Calculated properties

Compound & Symmetry & Case & Method & Remark & Result & experiment \\
\hline
bct Sn & I4/mmm, No. 139 & - & WC+SOC & - & density of states within about 0.2 eV of the Fermi level 0.559 states/eV per atom; mean Fermi velocity 14.45 10⁵ m/s & - \\
NbTaO$_5$ & P2/m, No. 10 & -1% (100) biaxial strain & DFT-PBEsol & - & energy relative to the unstrained cell 1.267 meV/atom; mean in-plane stress, positive in tension -0.798 GPa & - \\
AlGa$_2$InO$_6$ & R3, No. 146 & - & MACE-MPA-0 (machine-learned potential) & - & energy of formation -2.18 eV per atom & - \\
BiF$_{6}$K & P4$_{2}$/mcm, No. 132 & - & DFT-PBE & doubtful & hole mass (harmonic mean over directions) 6.855 m_e & - \\
LiBO$_2$ & P2$_1$/c, No. 14 & -1.5% uniaxial deformation along [001] & HSE06@PBE & - & calculated band gap 7.58 eV & unstrained LiBO2 (P21/c): optical gap 7.56 eV (vacuum-UV transmission cutoff) \\
Ni$_6$FeMn & P4/mmm, No. 123 & -0.5% (001) biaxial strain & PET-OMat-S (machine-learned potential) & - & energy relative to the unstrained cell 0.403 meV/atom; mean in-plane stress, positive in tension -1.169 GPa & - \\
Cd$_6$SSe$_5$ & P3m1, No. 156 & - & DFT-r2SCAN & - & volume 28.3 Å³ per atom & - \\
In$_2$CN & R$\bar{3}$m, No. 166 & - & DFT-r2SCAN & - & density of states within about 0.2 eV of the Fermi level 0.410 states/eV per atom; mean Fermi velocity 5.115 10⁵ m/s & - \\
Fe$_2$OSe & P4/mmm, No. 123 & - & r²SCAN+rVV10 & not the ground state & net moment 1.91 μB per atom & - \\
SnGeSi$_2$O$_8$ & Imm2, No. 44 & +1% uniaxial deformation along [010] & rSCAN & - & mean electron mass 0.32 electron masses & - \\
Sc7InN8 & P2/m & at 12 GPa & DFT-HSE06 & - & calculated smallest direct gap 1.358 eV & - \\
WZ AlAs & - & - & HSE06@PBE & - & calculated smallest direct gap 2.499 eV & AlAs (cubic, F-43m): smallest direct gap 2.95 eV \\
AlAgMn$_2$ & P4/mmm, No. 123 & (110)-layered antiferromagnetic order & DFT (LDA) & - & net moment 0.00 μB per atom & - \\
Co2Pt5RuSi8 & Cm & - & MACE-MPA-0 (machine-learned potential) & without LO-TO splitting & top optical phonon 404 cm⁻¹ & - \\
Hf2SSeTe2 & Cm & - & PBE+D3(BJ) & - & volume 26.2 Å³ per atom & - \\
Mo$_2$SSe$_2$Te & P3m1, No. 156 & +0.5% (0001) biaxial strain & MACE-MPA-0+D3(BJ) (machine-learned potential) & - & lowest optical phonon at the zone centre (negative if imaginary) 17.91 cm⁻¹ & - \\
Ge$_3$Si & P$\bar{4}$m2, No. 115 & - & DFT-PBE & - & elastic constant C33 117.0 GPa; elastic constant C44 61.76 GPa; Poisson's ratio (Hill average) 0.194; Vickers hardness (empirical estimate) 7.681 GPa; longitudinal speed of sound in a polycrystal 5.476 km/s; transverse speed of sound in a polycrystal 3.373 km/s & - \\
MoTa & R$\bar{3}$m, No. 166 & +1.5% (0001) biaxial strain & rev-vdW-DF2 & - & density of states within about 0.2 eV of the Fermi level 0.778 states/eV per atom; mean in-plane stress, positive in tension 4.654 GPa & - \\
GaB$_2$AsSb$_2$ & P3m1, No. 156 & - & DFT-r2SCAN & - & density of states within about 0.2 eV of the Fermi level 0.126 states/eV per atom & - \\
Ti$_8$Si$_5$Ge$_3$ & Pm, No. 6 & +3% [010] uniaxial strain, lateral dimensions fixed & MACE-MPA-0 (machine-learned potential) & - & energy relative to the unstrained cell 7.639 meV/atom; uniaxial stress, positive in tension 5.178 GPa & - \\
Ge2CSe6 & C222 & - & DFT-PBE & - & volume 31.0 Å³ per atom & - \\
TaWSe$_3$Te & P3m1, No. 156 & - & DFT (LDA) & - & density of states within about 0.2 eV of the Fermi level 0.649 states/eV per atom & - \\
NaMoCs$_2$F$_6$ & Fm$\bar{3}$m, No. 225 & -2.4% (111) biaxial strain & PET-OMat-S (machine-learned potential) & - & volume 17.9 Å³ per atom & - \\
MgBaS$_2$ & R$\bar{3}$m, No. 166 & - & r²SCAN+D3(BJ) & - & mean electron mass 0.45 electron masses & - \\
Cu$_3$TeS$_3$Cl & R3m, No. 160 & +2% (0001) biaxial strain & DFT-PBEsol & - & lowest optical phonon at the zone centre (negative if imaginary) 60.85 cm⁻¹ & - \\
InAlGaN$_3$ & P3m1, No. 156 & - & PET-MAD-S 1.6 (machine-learned potential) & - & lowest optical phonon at the zone centre (negative if imaginary) 124.7 cm⁻¹ & - \\
InSc$_2$N$_3$ & C2/c, No. 15 & - & optB88-vdW & doubtful: it includes the strain energy of another functional's geometry & energy relative to the Immm order -0.086 meV/atom & - \\
SnMgGe$_2$O$_4$ & I4mm, No. 107 & - & rev-vdW-DF2 & - & lattice constant a 3.731 Å; lattice constant c 17.81 Å; density 4.720 g/cm³; mean distance to the nearest neighbour 2.058 Å; shortest distance from Mg to its first shell of neighbours 1.967 Å; longest distance from Mg to its first shell of neighbours 1.967 Å & - \\
MoSe$_2$ & - & two-dimensional crystal, -3% in-plane biaxial strain & DFT-HSE06 & - & calculated smallest direct gap 2.296 eV & - \\
Sc2SeTe2 & - & sheet & PET-MAD-S 1.6 (machine-learned potential) & - & lowest optical phonon at the zone centre (negative if imaginary) 51.68 cm⁻¹ & - \\
SnSiO$_4$ & P2, No. 3 & -1% (001) biaxial strain & rigid-ion Morse (force field) & - & energy relative to the unstrained cell 0.342 meV/atom; mean in-plane stress, positive in tension -0.353 GPa & - \\
PtMn$_3$N & R$\bar{3}$m, No. 166 & at a pressure of 16 GPa & DFT-PBEsol & - & change in volume -8.389 % & - \\